GeAs (C2/m): theory against experiment

### Density
| source | value | notes |
|---|---|---|
| DFT (r2SCAN) | 4.75 g/cm³ | calculated |
| vdW-DF-cx | 5.39 g/cm³ | calculated |
| r2SCAN+D4 | 4.94 g/cm³ | calculated |
| HSE06+D3 | 5.62 g/cm³ | calculated |
| experiment | 5.37 g/cm³ | SiAs type, directly measured density |

### Band gap
| source | value | notes |
|---|---|---|
| DD-r2SCANH with spin-orbit coupling | 0.65 eV | calculated |
| DFT (r2SCAN) | 1.13 eV | calculated |
| r2SCAN+D4 | 0.00 eV | calculated |
| vdW-DF-cx | 0.18 eV | calculated |
| HSE06+D3 | 0.73 eV | calculated |
| hybrid DFT (HSE06) | 1.26 eV | calculated |
| experiment | 0.8 eV | monoclinic layered, single crystal, 77 K, scanning tunnelling spectroscopy |